At the TM level, PdAl$_{2}$ (Fm$\bar{3}$m, no. 225) shows a mean atomic volume of 17 Å^3/atom. According to HSE06, Y2SnMoO8 (I-4) has a mean atomic volume of 12 Å^3/atom. According to GFN1-xTB (tight binding), B$_{4}$P$_{2}$AsSb (Pmm2, no. 25) (at 5 gigapascals) has a mean atomic volume of 13 Å^3/atom. According to GGA-PBEsol, B$_{3}$PAsSb (Imm2, no. 44) (at 3 gigapascals) has a mean atomic volume of 14 Å^3/atom. At the r2SCAN+D3(BJ) level, In$_{2}$AlBAs$_{4}$ (Amm2, no. 38) (at 2 gigapascals) shows a mean atomic volume of 22 Å^3/atom. According to GGA-PBEsol, Hg$_{2}$Mn$_{2}$S$_{3}$Te (Pm, no. 6) has a mean atomic volume of 23 Å^3/atom. According to HSE06, HgSnSe (Cmme, no. 67) has a mean atomic volume of 28 Å^3/atom. At the SevenNet-0 (machine-learned potential) level, Ga$_{2}$AlN$_{2}$As (Imm2, no. 44) shows a mean atomic volume of 15 Å^3/atom. According to r²SCAN, Al$_{3}$PAsSb (Cm, no. 8) has a mean atomic volume of 24 Å^3/atom. At the r2SCAN+rVV10 level, HfMoS2Te2 (P-6m2) shows a mean atomic volume of 24 Å^3/atom. At the r²SCAN level, ordered Mg$_{0.25}$Cd$_{0.75}$Se (P$\bar{4}$3m, no. 215) shows a mean atomic volume of 28 Å^3/atom. At the r²SCAN level, CaCuAs (P6$_{3}$/mmc, no. 194) shows a mean atomic volume of 20 Å^3/atom. According to r2SCAN+D3(BJ)+SOC, AgCNS (Pnnm) (-0.75% biaxial strain in the (001) plane) has a mean atomic volume of 19 Å^3/atom. As measured, unstrained AgCNS (Pnnm) has a volume of 20.16 Å³/atom (diffraction). According to GFN1-xTB (tight binding), face-centered cubic Ir (+1.6% uniaxial strain parallel to [110]) has a mean atomic volume of 15 Å^3/atom. As measured, unstrained Ir (Fm-3m) has a volume of 14.15 Å³/atom (diffraction). According to PET-OMat-S (machine-learned potential), Ca$_{2}$La$_{4}$Pb$_{2}$ON (I4/mmm, no. 139) has a mean atomic volume of 26 Å^3/atom. According to GGA-PBEsol, Ge3C (R-3m) (+0.8% biaxial strain in the (0001) plane) has a mean atomic volume of 17 Å^3/atom.